| formula | symmetry | case | method | remark | result | lab value |
|---|---|---|---|---|---|---|
| Co₂CuSi₂ | P4/mbm | - | r2SCAN meta-GGA | - | phonon-limited basal-plane resistivity at 300 K 12.81 μΩ-cm; 300 K lattice-scattering resistivity along c 14.51 μΩ-cm; dimensionless electron–phonon coupling λ_el-ph 0.148; conduction-electron mean free path at 300 K 14.72 nm | - |
| TlPN₂ | Fd3̄m | lattice fixed to that of CsPN₂ | r2SCAN meta-GGA | - | minimum optical phonon frequency ω_min at the Γ point (imaginary modes negative) -149.7 cm^-1 | - |
| ordered Na₀.₇₅Li₀.₂₅Cl | Imm2 | - | HSE06 hybrid DFT | - | average electron effective mass 0.48 m_e | - |
| CaRuO₄ | I4₁/a | - | mTASK | - | net spin moment 0.00 μB per atom | - |
| Ta₂Ti₃Ni | R3̄m | - | r2SCAN meta-GGA | - | formation energy per atom -0.09 eV/atom | - |
| Cu₃Ni₂ | C2/m | lattice fixed to that of Mo₃Ni₂ | rev-vdW-DF2 | - | D(E) averaged from about 0.2 eV below to about 0.2 eV above E_F 1.103 states/eV per atom | - |
| Rb₂HCl | P4/mmm | - | RPA@r²SCAN | - | energy relative to the composition-weighted average of RbCl and RbH in their Fm3̄m forms 27.88 meV/atom | - |
| Rb2PbZnF6 | Fm-3m | - | PBEsol+D3 | - | volume per atom 17.1 Å³/atom | - |
| Sr6Te5Se | C2/m | - | RS-DDH | - | theoretical bandgap energy 2.88 eV | - |
| AuPSe₄ | P1̄ | - | rVV10 | - | bulk modulus 18 GPa | - |
| Cu₂AlBiO₆ | R3 | - | OFR2 | - | net spin moment 0.20 μB per atom | - |
| Ag₂HfP₂ | P3̄m1 | - | r2SCAN meta-GGA | - | formation energy per atom -0.45 eV/atom | - |
| Co₂NiGe₂ | R3m | uniaxial [112̄0] strain of +1.6%, laterally clamped | GGA-PBEsol | - | minimum optical phonon frequency ω_min at the Γ point (imaginary modes negative) 128.2 cm^-1 | - |
| Hf₃Se₄Te₂ | P3m1 | - | r²SCAN+D3(BJ) | - | formation energy per atom -1.35 eV/atom | - |
| Bi₂O₂Se | I4/mmm | - | DD-PBE0 | - | theoretical bandgap energy 0.80 eV | - |
| KLi₂F₃ | Immm | biaxial ε_∥ = -1.6%, (010) plane | GGA-PBEsol | - | volume per atom 11.3 Å³/atom | - |
| HfRu₂B₂ | I4/mmm | - | GGA-PBEsol | - | D(E) averaged from about 0.2 eV below to about 0.2 eV above E_F 0.614 states/eV per atom | - |
| La3YIn4S12 | Pm | - | MACE-MPA-0 (machine-learned potential) | - | formation energy per atom -1.33 eV/atom | - |
| MoVSe₂Te₂ | P3m1 | - | HSE06 hybrid DFT | - | D(E) averaged from about 0.2 eV below to about 0.2 eV above E_F 0.056 states/eV per atom; spin polarization P close to the Fermi level 99.05 %; largest single-site spin moment (m_max) 1.310 μB | - |
| TiAg₂ | P4/nmm | - | GGA-PBEsol | - | volume per atom 16.6 Å³/atom | - |
| Mg3GeO | Imma | - | r2SCAN meta-GGA | - | D(E) averaged from about 0.4 eV below to about 0.4 eV above E_F 0.041 states/eV per atom; ω_max(Γ) of the simulation cell 470.1 cm^-1 | - |
| Ti₂MoGa | P4/mmm | - | PET-OMAD-S (machine-learned potential) | - | G_VRH 54.51 GPa; modulus of elasticity (Hill average) 144.8 GPa; elastic constant C11 204.6 GPa; elastic constant C12 130.0 GPa; elastic constant C13 99.04 GPa; elastic constant C33 201.8 GPa | - |
| Ba₃MgO | Pm3̄m | - | DFT-LDA | without LO-TO splitting | ω_max(Γ) 142 cm^-1 | - |
| RbMgBi | P4/nmm | biaxial ε_∥ = -2.25%, (110) plane | HSE06 hybrid DFT | - | ε_zz (z normal to the (110) plane) 1.058 % | - |
| CaYIrRh₃ | R3m | - | r2SCAN meta-GGA | - | D(E) averaged from about 0.2 eV below to about 0.2 eV above E_F 0.790 states/eV per atom | - |
| GaAlS₃ | Cc | uniaxial strain ∥ [001]: +0.5% | HSE06 hybrid DFT | - | theoretical bandgap energy 3.35 eV | - |
| rhombohedral graphite (C) | R3̄m | pressurized to 3 GPa | DFT-LDA | - | volume per atom 7.7 Å³/atom | C (R-3m) at ambient pressure: volume = 8.74 Å³/atom (diffraction) |
| HgAl2PbBr4 | C2/m | on the lattice of HgTl2PbBr4 | BEEF-vdW | - | theoretical bandgap energy 0.00 eV | - |
| V3B4 | Immm | on the lattice of Mo3B4 | GGA-PBEsol | - | D(E) averaged from about 0.2 eV below to about 0.2 eV above E_F 0.488 states/eV per atom | - |
| W2Ta2Si7Ge | I4mm | - | HSE06 hybrid DFT | - | formation energy per atom -0.36 eV/atom | - |
| orthorhombic ZnGeN₂ | - | biaxial ε_∥ = +0.75%, (001) plane | HSE06 hybrid DFT | - | theoretical minimum direct band gap 3.247 eV | unstrained ZnGeN2 (beta-NaFeO2-type orthorhombic, Pna21): band gap = 3.4 eV (powder, UV-vis diffuse reflectance) |
| ordered Ga₀.₇₅Al₀.₂₅P₀.₂₅As₀.₇₅ | Pmm2 | - | r²SCAN+SOC | doubtful: it includes the strain energy of another functional's geometry | formation energy per atom -0.52 eV/atom | - |